Simulation summary

PET-MAD-S 1.6 (machine-learned potential) gives In3GaP4 (space group Cmmm, No. 65) (remark: without LO-TO splitting) a highest zone-center phonon frequency of 304 cm⁻¹. DFT (PBEsol) predicts that Sn2GeSiO8 (space group Cmm2, No. 35) has a volume of 10.3 Å³ per atom. GW (G0W0 from PBE) gives wurtzite GaP (+1% strain along [11-20], no Poisson relaxation) a theoretical smallest direct gap of 2.043 eV. In the lab, GaP (wurtzite, P63mc) shows a band gap of 2.13 eV (nanostructure, 4 K). B3LYP predicts that HfTiO4 (space group C2, No. 5) (+1% isotropic strain within the (001) plane) has a theoretical smallest direct gap of 4.764 eV. hybrid DFT (HSE06) predicts that HgZnSeTe (space group R3m) has a theoretical smallest direct gap of 0.506 eV. optB88-vdW gives RbPbI2Br (space group P4/mmm, No. 123) (pressurized to 1 GPa) a theoretical smallest direct gap of 1.138 eV. PBE0 predicts that WZ AlAs ((0001) in-plane biaxial strain of +3%, no out-of-plane cell relaxation) has a theoretical smallest direct gap of 2.724 eV. Experiment gives unstrained AlAs (F-43m) a smallest direct gap of 3.13 eV (Γ point). DFT (r2SCAN) gives CdCr4O9 (space group P4/n) a net magnetic moment of 0.57 μB per atom.